{"compound": "Zn₃Se₂Te", "space_group": "P3m1", "method": "HSEsol", "effective mass of electrons [mₑ]": 0.12}
{"compound": "UMn₂Ge₂", "space_group": "I4/mmm", "method": "DFT (PBEsol)", "lattice constant a [Å]": 3.857, "unit cell dimension c [Å]": 10.63, "theoretical density [g cm⁻³]": 10.35, "avg. NN distance rNN [Å]": 2.512, "measured": "a = 3.989, c = 10.76 Å (diffraction)"}